Computed values

We ran PBE+D3(BJ) on orthorhombic TiPd4AlI2 (Imm2) (-1.2% biaxial strain in the (001) plane) and found that its atomic volume is 20 Å3/atom. We ran rVV10 on orthorhombic TiCrO2Cl2 (Pmm2) and found that its atomic volume is 17 Å3/atom. We ran PBEsol on triclinic In3As2Sb (P1) (remark: doubtful: it relaxed to a cell whose proportions differ from the given one's by over 8%) and found that its atomic volume is 30 Å3/atom. We ran PET-MAD-S 1.6 (machine-learned potential) on D023 hafnium trialuminide (+2.25% biaxial strain in the (100) plane) and found that its atomic volume is 17 Å3/atom. As measured, MgTiO3 (R-3) has a volume of 10.26 Å³/atom (diffraction). We ran MACE-MPA-0 (machine-learned potential) on tetragonal magnesium titanate (MgTiO3) (I4/mcm) and found that its atomic volume is 11 Å3/atom. We ran SevenNet-l3i5 (machine-learned potential) on trigonal VMoC (P3m1) (+1% biaxial strain in the (11-20) plane) and found that its atomic volume is 12 Å3/atom. When Ca3Pb (Pm-3m) (-1.6% uniaxial strain along [001]) is calculated with PBE, the atomic volume is 33 Å3/atom. We ran MACE-MPA-0 (machine-learned potential) on monoclinic Li2TaNbO6 (C2) and found that its atomic volume is 13 Å3/atom. We ran SevenNet-0 (machine-learned potential) on CuGaSSe (I212121) and found that its atomic volume is 21 Å3/atom. We ran PBEsol on rhombohedral Y2NiAlO6 (R-3) and found that its atomic volume is 10 Å3/atom. When Nb3WO8 (Cmmm) is calculated with PBEsol, the atomic volume is 11 Å3/atom. When monoclinic InAl2BN4 (Pm) is calculated with SevenNet-0 (machine-learned potential), the atomic volume is 11 Å3/atom.